Computed values

formula, symmetry, system, functional, remark, volume [Å^3/atom], experimental value
Sn2TiS2Se4, P-3m1, -, HSE06+D3(BJ), -, 22.4, -
Sr2Cr3As2O2, I-4m2, at 12 GPa, GGA-PBEsol, -, 14.3, -
La2Co3Ni intermetallic, R-3m, -, r²SCAN, doubtful: it relaxed to a cell whose proportions differ from the given one's by over 8%, 16.9, -
BaGeAs2O8, C2/m, +0.5% biaxial strain in the (001) plane, SevenNet-l3i5+D3(BJ) (machine-learned potential), -, 14.3, -
ZrFeRhGa intermetallic, F-43m, at 6 GPa, PET-OMAD-S (machine-learned potential), -, 13.8, -
ZrTa2Mo intermetallic, P4/mmm, -, GGA-PBEsol, -, 18.0, -
Sr3CdIn2 intermetallic, P4/mmm, -, SG4, -, 32.2, -
AlPS4, I-4, +0.5% biaxial strain in the (001) plane, OFR2, -, 22.1, unstrained AlPS4 (P222): volume = 23.99 Å³/atom (diffraction)
HfRh2Ni intermetallic, P4/mmm, -, DFT-LDA, -, 13.7, -
LiInTe2, P-3m1, -, PET-OMat-S (machine-learned potential), -, 28.0, -
VCo3Al2 intermetallic, P4/mmm, +1.2% uniaxial strain along [001], r²SCAN, -, 11.6, -
Si3C, P-3m1, -, PET-OMAD-S (machine-learned potential), -, 14.5, -
CdZn5Te6, P3m1, -, MACE-MPA-0 (machine-learned potential), -, 31.0, -
Cu2CdGeSeTe3, Cm, +0.75% biaxial strain in the (001) plane, r²SCAN, -, 27.4, -
Zn2OSe, I-42d, -, TPSSh, -, 16.6, -
NaSrInF6 (sodium strontium indium fluoride), P312, at 10 GPa, r²SCAN, -, 13.7, -